Q: What does PBEsol give for Mg2ZnCd3O6 [No. 8]?
A: The ΔHf is -1.66 eV per atom.

Task: estimate the MS2 result for BaPbGe2 [No. 12] (remark: doubtful: it includes the strain energy of another functional's geometry).
Answer: ΔHf -0.30 eV per atom

Task: estimate the PBEsol result for ordered Zr2In0.5Ga0.5 [No. 187] (remark: doubtful: it includes the strain energy of another functional's geometry).
Answer: ΔHf -0.37 eV per atom

Q: What does PBEsol give for a sheet of MoW3Se2Te6?
A: The ΔHf is -0.20 eV per atom.

Q: What does PBEsol give for W5Re2 [No. 12]?
A: The ΔHf is 0.08 eV per atom.

Task: estimate the PBE+D3(BJ) result for HfZrSe2Te2 [Pm].
Answer: ΔHf -1.10 eV per atom

Task: estimate the PBEsol result for ordered Mg0.5Zn0.5O [No. 123].
Answer: ΔHf -2.21 eV per atom

Task: estimate the LDA result for Ga4SbAs3 [P-43m].
Answer: ΔHf -0.26 eV per atom

Task: estimate the MACE-MPA-0 (machine-learned potential) result for PdNiSi2 [No. 26].
Answer: ΔHf -0.52 eV per atom

Q: What does r²SCAN+D3(BJ) give for ordered In0.25Ga0.75Se0.5S0.5 [No. 156] (remark: doubtful: it includes the strain energy of another functional's geometry)?
A: The ΔHf is -0.73 eV per atom.

Task: estimate the PBE result for Co2HfSi2 [No. 139] (remark: doubtful: it includes the strain energy of another functional's geometry).
Answer: ΔHf -0.73 eV per atom

Task: estimate the optB86b-vdW result for TiZr3S8 [R-3m].
Answer: ΔHf -1.65 eV per atom

Q: What does PBEsol give for antifluorite Li2S?
A: The ΔHf is -1.35 eV per atom.
When it is measured, the formation enthalpy is -441.4 kJ/mol (298 K).

Q: What does PET-OMAD-S (machine-learned potential) give for Hf2ZrTa3N6 [No. 189]?
A: The ΔHf is -1.62 eV per atom.

Task: estimate the PBE result for ordered AlAs0.25P0.5Sb0.25 [No. 8].
Answer: ΔHf -0.44 eV per atom

Q: What does SevenNet-0 (machine-learned potential) give for Ca3MgOF6 [No. 31]?
A: The ΔHf is -3.59 eV per atom.